DFT results

Crystal, Symmetry, System, Method, Remark, Result, experiment
alpha-Co, -, -3% biaxial strain in the (0001) plane, PBE, -, strain component in the direction normal to (0001) 1.807 %, -
fluorite-type SrF₂, -, -1% biaxial strain in the (110) plane, HSE06@PBE, -, "computed direct gap Eg,dir 9.218 eV", -
TiNbN2, P4/mmm, -0.8% biaxial strain in the (001) plane, PBEsol, -, a-axis lattice constant 3.023 Å; c-axis lattice parameter 4.301 Å; density ρ 7.130 g/cm³; average nearest-neighbor distance 2.138 Å; minimum distance from N to its nearest neighbors 2.138 Å; maximum first-shell bond length around nitrogen 2.150 Å, -
Ba2ZnCoP3, C2/m, -, PBE, -, a-axis lattice constant 16.29 Å; lattice parameter b 4.117 Å; c-axis lattice parameter 11.76 Å; lattice angle β of the conventional cell 124.6 °, -
hcp Mg, P63/mmc, at 1 GPa, PBE, -, a-axis lattice constant 3.173 Å; c-axis lattice parameter 5.126 Å; density ρ 1.806 g/cm³; average nearest-neighbor distance 3.150 Å; minimum distance from Mg to its nearest neighbors 3.150 Å; maximum first-shell bond length around magnesium 3.173 Å, "Mg (P63/mmc) at ambient pressure: density 1.74 g/cm³ (cast); Mg (hcp, P63/mmc) at ambient pressure: a = 3.209, c = 5.211 Å (298 K)"
YIn₃, Pm-3m, at 10 GPa, PBEsol, -, a-axis lattice constant 4.378 Å; density ρ 8.574 g/cm³; average nearest-neighbor distance 3.096 Å; ⟨d⟩ from the In site to its 12 NNs 3.096 Å, YIn3 (Pm-3m) at ambient pressure: a = 4.6 Å (diffraction)
MgZn₂O₃, I-4m2, -, r²SCAN+rVV10, -, computed bandgap energy 1.9 eV, "MgZn2O3 (alloy, P63mc): band gap 3.99 eV (film, optical transmission)"
AlB₂P₂As, P3m1, "+3% biaxial strain in the (10-10) plane, other dimensions held", PBEsol, -, D(E) averaged from about 0.2 eV below to about 0.2 eV above EF 0.242 states/eV per atom; energy relative to the unstrained structure 24.95 meV atom⁻¹; average in-plane stress (tensile positive) 8.510 GPa, -
YLuTa2O8, P2, -, PBE, -, electron effective mass m* 2.64 m₀, -
rhombohedral perovskite KNbO₃, -, -1% uniaxial strain along [0001], HSE06@PBE, -, "computed direct gap Eg,dir 5.078 eV", -
NiPdSi₂, P2₁/m, -, SevenNet-0 (machine-learned potential), -, bulk modulus K 156 GPa, -
BaCaTiO₄, I4mm, -, rigid-ion Morse (force field), -, average volume per atom 14 Å3/atom, -
SrSnO2S, P4/mmm, -, SevenNet-0 (machine-learned potential), without LO-TO splitting, ω_max(Γ) 551 cm⁻¹, -
ordered AlP₀.₅As₀.₅, Cm, -, GFN1-xTB (tight binding), -, average volume per atom 21 Å3/atom, -
PbMg3S4, R3m, at 1 GPa, MACE-MPA-0 (machine-learned potential), -, average volume per atom 25 Å3/atom, -
NbW4, C2/m, -, PET-MAD-S 1.6 (machine-learned potential), -, average volume per atom 16 Å3/atom, -